Calculated properties

[PW91] Mg2 O3 Zn1 (P3̄m1, #164): computed VBM–CBM gap = 3.17 eV
[HSE06@PBE] (110)-oriented rocksalt lithium chloride surface (Fm3̄m, #225), 14.6 Å thin film: computed VBM–CBM gap = 6.43 eV [experiment: bulk LiCl (NaCl structure, Fm-3m): band gap = 9.3 eV]
[r2SCAN+rVV10] (010)-oriented Hg1 Mg2 O4 Zn1 surface (Amm2, #38), 8.0 Å thin film (remark: doubtful: the cells may differ in a second way, such as a distortion that only some of them made, so their differences needn't come from the stated change): computed VBM–CBM gap = 0.00 eV
[DFT-PBE] Co2 Fe1, (0001) thin film, ~12 Å thick ({111} of the parent cubic lattice), outermost Co replaced by Ir: computed VBM–CBM gap = 0.00 eV
[HSE06@PBE] WSeTe (P63mc), sheet, 2 layers: computed VBM–CBM gap = 1.31 eV
[DFT-PBEsol] Ag2 Pr1 Si2 (I4/mmm, #139): computed VBM–CBM gap = 0.00 eV
[optB86b-vdW] (100)-oriented titanium orthosilicate surface (Pmn2₁, #31), 8.5 Å thin film: computed VBM–CBM gap = 2.13 eV
[PBE+D3(BJ)] (100)-oriented Al1 In4 P5 surface (I4̄, #82), 13.9 Å thin film: computed VBM–CBM gap = 1.02 eV [experiment: Al0.2In0.8P (P63mc): band gap = 1.8 eV (nanostructure, 300 K, broad cathodoluminescence peak assigned to the shell)]
[HSE06@PBE] HfZrSe4, sheet: computed VBM–CBM gap = 1.21 eV
[DFT-PBEsol] c-boron monophosphide: computed VBM–CBM gap = 1.12 eV [experiment: band gap = 2.1 eV (indirect)]
[DFT-PBE] (101̄0)-oriented wurtzite gallium mononitride surface, 8.4 Å thin film: computed VBM–CBM gap = 1.49 eV [experiment: bulk GaN (wurtzite, P63mc): band gap = 3.5 eV]
[HSE06@PBE] Ge2SeTe (Cm), (010) surface, 12.1 Å film: computed VBM–CBM gap = 1.08 eV
[DFT-PBE] Al1 S1 Sc1 Te2, free-standing 2D crystal: computed VBM–CBM gap = 0.00 eV
[DFT-HSE06] Pt4 S1 Se4 Te3 (Pm, #6): computed VBM–CBM gap = 0.00 eV
[DFT-r2SCAN] (010)-oriented Co1 Fe3 Ni1 Pd1 surface (Cm, #8), 3.6 Å thin film: computed VBM–CBM gap = 0.00 eV
[PBE0@PBE] (112̄0)-oriented Al1 In1 Sb2 surface (R3m, #160), 9.1 Å thin film: computed VBM–CBM gap = 1.98 eV